Calculated properties

Formula & Symmetry & System & experiment & Method & Remark & Result \\
\hline
MnFe2PtNi2 & P4mm & - & - & r²SCAN & not the ground state & density of states within about 0.2 eV of the Fermi level 0.619 states/eV per atom; spin polarisation near the Fermi level -51.65 %; largest spin moment on one atom 3.711 μB \\
Ca2 In8 Sn1 & Cmmm, #65 & Sr$_{Ca}$ center, 1 in 6 & - & optPBE-vdW & - & density of states within about 0.4 eV of the Fermi level 0.512 states/eV per atom \\
Pb1 Te2 & Pa$\bar{3}$, #205 & (001) slab, 11.4 Å film & - & LDA & - & ionization potential 4.5 eV \\
Mn3 Ni2 O8 & C2/m, #12 & Cu$_{Ni}$ center, 1 in 8 & - & N12 & - & net spin moment of the cell 21 μB; largest spin moment on one atom 2.567 μB \\
Ti2NbGe2 & P4/mbm & (100) surface, 10.2 Å film & - & r2SCAN+D3(BJ) & - & work function 4.2 eV \\
O6 Ti2 V1 & P4$_2$/mnm, #136 & Ti$_{V}$ (q = 0) center, 36-atom cell & - & HSE03 & doubtful & calculated widest gap near the Fermi level 1.943 eV \\
Cu2CdSnS4 & Fmm2 & - & - & r²SCAN & - & mean electron effective mass 0.08 electron masses \\
Mo1 Nb2 W8 & C2/m, #12 & (100) slab, 15.6 Å film & - & r2SCAN+SOC & - & work function 3.8 eV \\
Mn1 O6 Pd2 & P$\bar{3}$1m, #162 & 2D sheet, 1 layer & - & HSE06 & doubtful: it includes the strain energy of another functional's geometry & formation energy -0.7 eV per atom \\
stibnite Sb2S3 & Pnma & sheet, 2 layers & - & r2SCAN+rVV10 & - & ionization potential 5.6 eV \\
C1 Ge7 Si8 & Cm, #8 & H$_{i}$ (q = 0) center, 32-atom cell & - & GGA-PBEsol & - & largest shift of a host atom 0.147 Å \\
Be1 Cd2 Hg1 Te4 & I$\bar{4}$2m, #121 & - & - & GGA-PBEsol & - & bulk modulus 46 GPa \\
Ag1 Ga1 O4 Zn2 & I$\bar{4}$2m, #121 & (100) slab, 7.2 Å film & - & HISS & - & calculated smallest direct gap 2.926 eV \\
Ba1 Pt3 & R$\bar{3}$m, #166 & (10$\bar{1}$0) slab, 7.9 Å film & - & GGA-PBEsol & - & work function 4.1 eV \\
Al1 Ga1 La2 Si4 & Amm2, #38 & - & - & PET-MAD-S 1.6 (machine-learned potential) & - & bulk modulus 64 GPa \\
Al3 Pt1 Ru2 & Cmmm, #65 & V$_{Al}$ (q = 0) center (14-fold site), 24-atom cell & - & GGA-PBEsol & - & density of states within about 0.4 eV of the Fermi level 0.645 states/eV per atom \\
Hf3 Te2 & I4/mmm, #139 & Ta$_{Hf}$ center (13-fold site), 1 in 15 & - & rev-vdW-DF2 & - & density of states within about 0.4 eV of the Fermi level 0.567 states/eV per atom \\
Hf1 S8 Ti1 Zr2 & Cm, #8 & V$_{S}$ (q = 0) center (site 6 of 8), 24-atom cell & - & r2SCAN+D3(BJ) & doubtful: the moment doesn't fit the electron count, so bands are partly filled on this k-mesh & net spin moment of the cell 1.384 μB; largest spin moment on one atom 0.234 μB \\
Al3 Ga2 In3 P8 & Cm, #8 & Hg$_{Ga}$ center (site 1 of 2), 1 in 4 & - & r2SCAN+D3(BJ) & doubtful: the moment doesn't fit the electron count, so bands are partly filled on this k-mesh & calculated widest gap near the Fermi level 1.337 eV; calculated gap between filled and empty levels 0.000 eV \\
La2Y4Li5Ag & I4/mmm & - & - & r²SCAN & - & calculated band gap 0.0 eV \\
Mg1 Pd2 Sr1 & R$\bar{3}$m, #166 & (11$\bar{2}$0) slab, 9.0 Å film & - & GGA-PBEsol & - & surface energy 1.0 J/m² \\
Pd1 Tl2 & I4/mcm, #140 & - & volume = 21.58 Å³/atom (diffraction) & r²SCAN & - & volume 23 Å³ per atom \\
Al1 Ga3 Ni3 Pd1 & R3, #146 & Pd$_{Al}$ (q = 0) center, 32-atom cell & - & GGA-PBEsol & - & density of states within about 0.4 eV of the Fermi level 0.453 states/eV per atom \\
Co1 Cr4 Ni1 S8 & I$\bar{4}$m2, #119 & Li$_{i}$ (q = 0) center, 28-atom cell & - & GGA-PBEsol & doubtful & density of states within about 0.4 eV of the Fermi level 0.509 states/eV per atom; spin polarisation near the Fermi level 58.92 %; net spin moment of the cell 15.61 μB; largest spin moment on one atom 2.424 μB \\
TaIrGe & F-43m & - & - & PET-MAD-S 1.6 (machine-learned potential) & - & lowest optical phonon at the zone centre (negative if imaginary) 175.5 cm⁻¹ \\
P1 Pt1 S1 & P2$_1$3, #198 & - & - & r²SCAN & - & formation energy -0.5 eV per atom \\
La2BiTe & I41/amd & - & - & GGA-PBEsol & without LO-TO splitting & highest zone-center phonon frequency 142 cm⁻¹ \\
Ag1 Rb1 S3 & C2/c, #15 & - & - & HISS & - & calculated smallest direct gap 3.077 eV \\
As2 O8 Si1 Sr1 & C2/m, #12 & - & - & r²SCAN & - & lattice constant a 7.902 Å; lattice constant b 5.207 Å; lattice constant c 7.329 Å; density 4.344 g/cm³; mean distance to the nearest neighbour 1.759 Å; β of the conventional cell 93.94 ° \\
Au2 Ba1 Ca2 & Cmc2$_1$, #36 & La$_{Ba}$ center, 1 in 6 & - & BLYP & - & density of states within about 0.4 eV of the Fermi level 0.721 states/eV per atom \\
IrCo3Ni2 & P3m1 & (11-20) surface, 6.4 Å film & - & HSE06 & - & density of states within about 0.2 eV of the Fermi level 0.229 states/eV per atom; spin polarisation near the Fermi level 20.80 % \\
Ge2 Pt3 Si1 Ti3 & P$\bar{6}$2m, #189 & - & - & PBEsol+DMFT & - & largest lasting moment of a d shell in the paramagnet 0.164 μB; largest instantaneous moment of a d shell 1.646 μB; mass enhancement of the quasiparticles 1.177 \\